Simulation summary

Sr2HfSnO6 (I4/m), -1% biaxial strain in the (001) plane | PBEsol | atomic volume: 13.2 A^3/atom
GeN₂Zn (No. 156) | PBE | atomic volume: 11.9 A^3/atom; vs expt.: GeN2Zn (Pna21): volume 11.40 Å³/atom (diffraction)
Pb₃S₂Se (No. 164) | PBE | atomic volume: 28.5 A^3/atom
SrCu2As2 (P-3m1), -2.4% biaxial strain in the (0001) plane | r2SCAN | atomic volume: 20.1 A^3/atom
CoFe (No. 187), -1.5% biaxial strain in the (0001) plane | r2SCAN | atomic volume: 11.2 A^3/atom; vs expt.: unstrained CoFe (Pm-3m): volume 11.66 Å³/atom (diffraction)
GeSi (No. 156) | PBEsol | atomic volume: 21.4 A^3/atom
α-IrNa₂O₃, +2.4% uniaxial strain along [010] | PBEsol | atomic volume: 11.4 A^3/atom
CdHgTe₂ (No. 160), +4.5% uniaxial strain along [0001] | PBE | atomic volume: 37.8 A^3/atom
LiS₂V (No. 12) | PET-OMat-S (machine-learned potential) | atomic volume: 14.8 A^3/atom; vs expt.: LiS2V (P-3m1): volume 15.19 Å³/atom (diffraction)
Al₂Cu (No. 139) | PBEsol | atomic volume: 14.3 A^3/atom; vs expt.: Al2Cu (I4/mcm): volume 14.96 Å³/atom (diffraction)
h-BN, +1.2% biaxial strain in the (0001) plane | r2SCAN+rVV10 | atomic volume: 9.1 A^3/atom; vs expt.: unstrained BN (P63/mmc): volume 9.04 Å³/atom (diffraction)
CdHgTe₃Zn (No. 8) | r2SCAN | atomic volume: 32.9 A^3/atom
SrCuSb (P63/mmc), +1% uniaxial strain along [0001] | PBE | atomic volume: 26.8 A^3/atom
Al₂AsP (No. 160), -0.5% biaxial strain in the (0001) plane | GFN1-xTB (tight binding) | atomic volume: 21.3 A^3/atom
B₂CoFe (No. 11) | PBE | atomic volume: 7.8 A^3/atom
PrCo2C2 (Fddd) | PBE | atomic volume: 11.9 A^3/atom
AlInMnNi (P4/mmm) | PBEsol | atomic volume: 13.9 A^3/atom
Ca₂CdGe (No. 69), +2% uniaxial strain along [001] | PET-OMat-S (machine-learned potential) | atomic volume: 26.0 A^3/atom
Ag₆Au₅In₃ (No. 156) | PET-OMat-S (machine-learned potential) | atomic volume: 19.2 A^3/atom
Ca₂O₆PbTi (No. 123) | RPBE | atomic volume: 14.0 A^3/atom
CaLaO₆Ta₂ (No. 225) | MACE-MPA-0 (machine-learned potential) | atomic volume: 13.2 A^3/atom
C₄Nb₃Zr (No. 166) | LDA | atomic volume: 11.2 A^3/atom
BaMn₂O₆Sr (No. 187), spins ferromagnetic | r2SCAN | atomic volume: 13.1 A^3/atom
Ba₂NbO₆Ru (No. 123) | MS2 | atomic volume: 13.5 A^3/atom